Calculated properties

| formula | symmetry | case | theory | result | measured |
|---|---|---|---|---|---|
| ZnSiO₃ | R32, No. 155 | +2% biaxial strain in the (0001) plane | MACE-MPA-0 (machine-learned potential) | volume 9.5 Å³ per atom | unstrained ZnSiO3 (C2/c): volume 11.05 Å³/atom (diffraction) |
| TaMo2CrN4 | P-6m2 | - | PBEsol | volume 9.6 Å³ per atom | - |
| GaB₃N₂P₂ | P3m1, No. 156 | - | PBE | calculated band-gap energy 0.58 eV | - |
| ordered Ga₀.₅Al₀.₅N | C2/m, No. 12 | - | PBEsol | ε(0) 30.1 | - |